* MoCo3SiGe3 (space group P1): PBEsol volume 12.7 Å3/atom
* Br5CuFr2 (space group P4/mmm): PBEsol volume 36.0 Å3/atom
* MgO3Si post-perovskite, +2.4% strain applied along the [100] axis: HSE06 volume 8.2 Å3/atom; vs experiment: unstrained MgO3Si (Pbca): volume 10.40 Å³/atom (diffraction)
* GaSSeTl (space group P3m1): r2SCAN+D3(BJ) volume 25.7 Å3/atom
* Rh8Au (space group I4/mmm), -1% biaxial strain in the (001) plane: r2SCAN volume 14.0 Å3/atom
* ThCr2Si2-type As2BaPd2, P = 3 GPa: OFR2 volume 20.1 Å3/atom
* F8Na3Ta (space group C2/c): r2SCAN volume 12.1 Å3/atom; vs experiment: volume 12.42 Å³/atom (diffraction)
* CsCl-type SSr: PBEsol volume 23.4 Å3/atom; vs experiment: SSr (Fm-3m): volume 27.26 Å³/atom (diffraction)